As measured, HgS (F-43m) has an optical gap of 0.54 eV (film, absorption edge from transmission and reflection).
Task: estimate the r²SCAN+D4 result for HgS [F-43m] (on the lattice of HgSe).
Answer: calculated bandgap 0.0 eV